DFT results

HSE06@PBE run on Pb2AsI [Amm2, No. 38], external pressure of 1 GPa finished: calculated band gap = 0.5 eV
GW (G0W0 from PBE) run on GaAl2P3 [P3m1, No. 156], -2.4% biaxial strain parallel to (0001) finished: calculated band gap = 2.0 eV
GW (G0W0 from PBEsol) run on YScLa2O6 [P-3m1, No. 164] finished: calculated band gap = 3.2 eV
PBEsol0 run on InGa3AlP5 [R3m] finished: calculated band gap = 2.5 eV
DFT-r2SCAN run on V2SbTe [P-6m2], on the lattice of Cr2SbTe finished: calculated band gap = 0.0 eV
DFT (LDA) run on W3TaSe4Te4 [Pmm2, No. 25] finished: calculated band gap = 0.0 eV
DFT-HSE06 run on CdSb-type ZnSb, +2% [100] uniaxial strain finished: calculated band gap = 0.7 eV [experiment: unstrained ZnSb (Pbca): band gap = 0.56 eV]
HSE06@PBE run on ordered KTa0.5Nb0.5O3 [Pm, No. 6] finished: calculated band gap = 3.8 eV [experiment: KTa0.5Nb0.5O3 (alloy): band gap = 3.6 eV]
PBEsol+U run on Li2La2Ti3O10 [I4/mmm], at 16 GPa finished: calculated band gap = 2.2 eV [experiment: Li2La2Ti3O10 (I4/mmm) at ambient pressure: band gap = 3.64 eV (powder)]
HSE03 run on WMoTe4, sheet, +1.5% uniaxial strain along a shortest lattice vector finished: calculated band gap = 1.3 eV
DFT-r2SCAN run on 15R-SiC finished: calculated band gap = 2.3 eV [experiment: band gap = 3.0 eV (15R, indirect)]
PBE+D3(BJ) run on ordered AlP0.25Sb0.75 [P-4m2, No. 115], strained +4.5% in shear between [001] and [110] finished: calculated band gap = 0.7 eV
r2SCANh run on TiO2 [Pbcn, No. 60], cell parameters taken from GeO2 finished: calculated band gap = 4.0 eV [experiment: TiO2 (Pbcn): optical gap = 3.18 eV (nanostructure, roughly, taken as an indirect gap, at an unstated temperature, by EELS and diffuse reflectance, on a nanocrystalline powder)]
PBE0@PBE run on LiLuO2 [R-3m, No. 166] finished: calculated band gap = 7.2 eV
DFT-PBEsol run on TiNbRu2 [Fm-3m, No. 225] finished: calculated band gap = 0.0 eV
RPBE run on Hg2AsCl [R3m, No. 160] finished: calculated band gap = 0.0 eV
PW91 run on Hf4Ta2CN5 [P-3m1, No. 164] finished: calculated band gap = 0.0 eV
HSE06@PBE run on BiInSe2Te, sheet finished: calculated band gap = 1.4 eV
DFT-PBE run on MnFeNi6 [P4/mmm, No. 123], -2.4% biaxial strain parallel to (110) finished: calculated band gap = 0.0 eV
HSE06@PBE run on paraelectric LiNbO3, -1% biaxial strain parallel to (11-20) finished: calculated band gap = 4.5 eV [experiment: unstrained LiNbO3 (R3c): optical gap = 3.7 eV (298 K)]
HSE06@PBE run on ordered Mg0.5Zn0.5O [P3m1, No. 156], P3m1-type order, 33% pairs of dissimilar atoms finished: calculated band gap = 3.4 eV [experiment: Mg0.5Zn0.5O (alloy): band gap = 4.5 eV (film)]
HSE06@PBE run on LiInO2 [I41/amd], +3.6% biaxial strain in the (001) plane, other dimensions held finished: calculated band gap = 3.1 eV [experiment: unstrained LiInO2 (tetragonal, I41/amd): band gap = 4.0 eV (powder, UV-vis diffuse reflectance)]
PBE0 run on LaScSi2O7 [C2, No. 5], external pressure of 4 GPa finished: calculated band gap = 7.5 eV
DFT-PBE run on Ga2Se3 [Cc, No. 9], cell parameters taken from Ga2S3 finished: calculated band gap = 1.0 eV [experiment: unstrained Ga2Se3 (α, sphalerite, F-43m): band gap = 2.04 eV (indirect)]
DFT-PBE run on Ba2CaWS6 [I4/m, No. 87] finished: calculated band gap = 0.4 eV
HSE06@PBE run on ordered Cd0.5Zn0.5Ga2O4 [F-43m, No. 216], -2.4% [110] uniaxial strain finished: calculated band gap = 3.5 eV
LDA+SOC run on simple cubic Sb, external pressure of 2 GPa finished: calculated band gap = 0.0 eV [experiment: Sb (amorphous) at ambient pressure: band gap = 0.1 eV]
HSE06@PBE run on NaIO2F2 [Cmcm, No. 63], +1.2% biaxial strain parallel to (010) finished: calculated band gap = 5.8 eV
TPSS run on zinc-blende Si0.5Ge0.5 [F-43m, No. 216], strained +3.6% in shear between [110] and [001] finished: calculated band gap = 0.4 eV [experiment: Si0.5Ge0.5 (alloy, amorphous): optical gap = 1.43 eV (film, hydrogenated a-Si,Ge:H, about 50 at.% Ge, magnetron sputtered, Tauc plot)]
DFT (LDA) run on α-cristobalite SiO2 [P4_12_12, No. 92] finished: calculated band gap = 5.6 eV [experiment: SiO2 (amorphous, fused silica): band gap = 9.0 eV (298 K)]
DFT-HSE06 run on GeBiSbTe4, 2D sheet finished: calculated band gap = 0.6 eV
DFT-r2SCAN run on GaAlNSb [P3m1, No. 156] finished: calculated band gap = 0.0 eV